Simulation summary

compound; symmetry; case; theory; remark; calculated largest energy gap near the Fermi level [eV]; calculated ε(lowest unoccupied) − ε(highest occupied) [eV]; measured
TaNbO5; P2/m; neutral O vacancy (site 2 of 6), 28-atom cell; PBE; doubtful: the moment doesn't fit the electron count, so bands are partly filled on this k-mesh; 2.113; 0.000; -
monoclinic Mg2GeSiN4; #7; -; PBE0@PBE; -; 5.265; 5.265; -
Pb2SSe; R-3m; neutral Pb interstitial, 28-atom cell; PBEsol0; -; 1.247; 1.247; undoped PbS0.5Se0.5 (alloy, Fm-3m): band gap 0.33 eV (300 K)
trigonal WSSe; #164; neutral copper at an interstitial site (Cu_i), +1.5% biaxial strain in the (0001) plane of the ordered structure, 24-atom supercell; GFN1-xTB (tight binding); -; 1.058; 0.000; WSSe (P3m1): optical gap 1.89 eV (film, 1 layer, 4 K, reflectance contrast and photoluminescence)